With GGA-PBEsol, we obtain for MgSe2 [Pa-3] (constrained to the MgTe2 lattice) a ⟨d_NN⟩ of 2.611 Å and an average Se-site bond length (4 nearest neighbors) of 2.835 Å.
With BLYP, we obtain for AlPtNi [I4mm] an E_form of -0.64 eV atom⁻¹.
With GGA-PBEsol, we obtain for TaWNb2 [F-43m] an incompressibility of 221 GPa.
With GGA-PBE, we obtain for GaAlAu [F-43m] a mean atomic volume of 19.0 Å³ per atom.
Calculations on Ru2P [Fm-3m] with r2SCAN meta-GGA yield a mean atomic volume of 14.0 Å³ per atom. When Ru2P (Pnma) is measured, the volume is 13.09 Å³/atom (diffraction).
Calculations on CaCd2P2 [P-3m1] (-1.2% biaxial strain in the (0001) plane) with GGA-PBEsol (remark: without LO-TO splitting) yield a top zone-centre optical mode of 262 1/cm.
With GGA-PBEsol, we obtain for antifluorite Li2S [Fm-3m] (remark: doubtful) a unit-cell parameter a of 5.651 Å, a ⟨d_NN⟩ of 2.447 Å, a d_min(Li–first shell) of 2.447 Å and a longest center-to-vertex distance in the Li coordination polyhedron of 2.447 Å. Measurements on it find a = 5.71 Å (fluorite, X-ray diffraction).
Calculations on Cu with r2SCAN meta-GGA yield a DOS within ~0.2 eV of E_F of 0.283 states/eV per atom and a mean magnitude of the group velocity on the Fermi surface of 11.52 10⁵ m/s.